With DFT (PBEsol), we obtain for Bi2O2S [C2/c] a volume of 18.6 Å³ per atom.

Calculations on hafnium titanium bismuth phosphide (Hf3TiBi2P2) [#156] with DFT (PBEsol) yield a lowest optical phonon at the zone centre (negative if imaginary) of 69.88 cm⁻¹.

Calculations on Cd2Hg2ZnS5 [R3m] with PET-OMat-S (machine-learned potential) (remark: without LO-TO splitting) yield a highest zone-center phonon of 300 cm⁻¹.

With PET-MAD-S 1.6 (machine-learned potential), we obtain for B1 Ga2 N2 P1 [#44] a volume of 11.6 Å³ per atom.

With DFT (LDA), we obtain for TaCoSn [F-43m] (on the lattice of VCoSn) a lowest optical phonon at the zone centre (negative if imaginary) of 219.9 cm⁻¹.

With MACE-MPA-0 (machine-learned potential), we obtain for In2 Na2 Se3 Te1 [#5] (remark: without LO-TO splitting) a highest zone-center phonon of 198 cm⁻¹.

Calculations on iridium aluminum sulfide (IrAlS) [#31] with MS2 yield a formation energy of -0.47 eV per atom.

Calculations on Mg2 Se1 Te1 [#166] with DFT (r2SCAN) yield a lattice constant a of 4.037 Å, a lattice constant c of 19.79 Å, a density of 4.551 g/cm³, a mean distance to the nearest neighbour of 2.825 Å, a shortest distance from Te to its first shell of neighbours of 2.920 Å and a longest distance from Te to its first shell of neighbours of 2.920 Å.

With DFT (PBEsol), we obtain for Be1 Bi1 Sb1 Si1 [#9] a shear modulus (Hill average) of 36.47 GPa, a Young's modulus (Hill average) of 90.07 GPa, a highest zone-centre vibration of the computed cell of 502.2 cm⁻¹, an energy of mixing from BeSiSb2 and BeSiBi2 in the I-42d structure of 0.781 meV/atom, a Poisson's ratio (Hill average) of 0.235 and a longitudinal speed of sound in a polycrystal of 4.184 km/s.

Calculations on YGaCO [R-3m] (-3% uniaxial strain along [1-100]) with DFT (r2SCAN) yield a lattice constant c of 31.61 Å, a density of 5.769 g/cm³, a mean distance to the nearest neighbour of 2.073 Å, a shortest distance from O to its first shell of neighbours of 1.929 Å, a longest distance from O to its first shell of neighbours of 1.929 Å and a mean transverse strain of 0.726 %.

With r2SCAN+D3(BJ)-ATM+SOC, we obtain for yttrium scandium indium nitride (YSc3In2N6) [#156] (+1.5% biaxial strain in the (10-10) plane) a volume of 12.5 Å³ per atom.

With DFT (PBEsol), we obtain for Al2 Ca1 Si1 Sn1 [#156] (on the lattice of SrAl2SiSn) a resistivity from phonons at 300 K (in the basal plane) of 49.59 μΩ cm, a resistivity from phonons at 300 K (along c) of 272.2 μΩ cm, an electron-phonon coupling constant λ of 0.396 and an electrons' mean free path at 300 K of 6.248 nm.

Calculations on the Sc-Au-Al compound ScAu3Al2 [#123] with DFT (r2SCAN) yield a density of 11.17 g/cm³, a mean distance to the nearest neighbour of 2.772 Å, a lattice constant a of 3.217 Å, a lattice constant c of 9.913 Å and a mean distance from the Au site to its 14 nearest neighbours of 2.999 Å.

Calculations on copper indium fluoride (Cu5InF8) [#82] with hybrid DFT (HSE06) yield a formation energy of -1.51 eV per atom.

Calculations on the Hf-Sc-Ir compound HfSc3Ir2 [#42] with DFT (PBEsol) yield a bulk modulus of 125 GPa.

Calculations on vanadium zinc selenide (VZnSe2) [#115] with DFT (LDA) (remark: doubtful: it includes the strain energy of another functional's geometry) yield a formation energy of -0.18 eV per atom.

With hybrid DFT (HSE06), we obtain for the Ru-Ni compound RuNi [#164] a calculated band gap of 0.00 eV.

Calculations on MgLa2TiO6 [P21/c] with DD-RSH-CAM+SOC yield a calculated band gap of 6.43 eV.

Calculations on As1 Ga1 In1 Sb1 [#99] (+1.5% biaxial strain in the (001) plane, other dimensions held) with HISS+SOC yield a calculated band gap of 0.00 eV.

Calculations on Br1 F3 Na2 Pd1 [#38] with hybrid DFT (HSE06) yield a calculated smallest direct gap of 1.632 eV.

With r2SCAN+D3(BJ)-ATM, we obtain for zinc aluminum tin oxide (ZnAl2SnO6) [#146] a formation energy of -2.51 eV per atom.

With DFT (r2SCAN), we obtain for rubidium bismuth oxide (RbBiO2) [#15] a density of 6.339 g/cm³, a mean distance to the nearest neighbour of 2.272 Å, a lattice constant a of 8.091 Å, a lattice constant b of 8.509 Å, a lattice constant c of 5.981 Å and a β of the conventional cell of 123.8 °. Measurements on RbBiO2 (C2/c) find a = 8.062, b = 8.389, c = 5.981 Å (single crystal, single-crystal diffraction, on the paper's own axes).

Calculations on O1 P1 Y1 Zn1 [#129] with evGW0@r2SCAN yield a calculated smallest direct gap of 2.120 eV.

With DFT (PBEsol), we obtain for the Pd-Au-Zn compound PdAu2Zn2 [#166] a density of states within about 0.2 eV of the Fermi level of 0.220 states/eV per atom, a shear modulus (Hill average) of 40.20 GPa, a Young's modulus (Hill average) of 110.9 GPa, an elastic constant C11 of 247.1 GPa, an elastic constant C12 of 136.9 GPa and an elastic constant C13 of 113.0 GPa.

With r2SCAN+SOC, we obtain for P4SeTe5 [C2/m] (remark: doubtful: it includes the strain energy of another functional's geometry) a formation energy of 0.21 eV per atom.

Calculations on zinc vanadium telluride (ZnV2Te4) [#12] with HSE12 yield a magnetic moment of 0.57 μB per atom.

Calculations on yttrium tungsten nitride (YWN3) [#6] (-1.2% biaxial strain in the (001) plane) with B1WC yield a calculated band gap of 1.80 eV.

Calculations on the Ti-Mo-Al compound Ti4MoAl3 [#123] with DFT (PBEsol) yield a volume of 15.7 Å³ per atom.

With DFT (r2SCAN), we obtain for Cs1 Na2 S1 Sb1 Se3 [#8] an electron effective mass of 0.88 electron masses.

Calculations on the Ni-Cu-In compound NiCu3In2 [#164] with PET-OMat-S (machine-learned potential) yield a volume of 14.8 Å³ per atom.

Calculations on the Mn-In compound MnIn [#191] with HISS yield a volume of 23.4 Å³ per atom.

With r2SCAN+D3(BJ), we obtain for Cl1 Na1 O2 [#15] (-0.5% uniaxial strain along [001]) an energy relative to the unstrained cell of 0.066 meV/atom and a uniaxial stress, positive in tension of -0.284 GPa.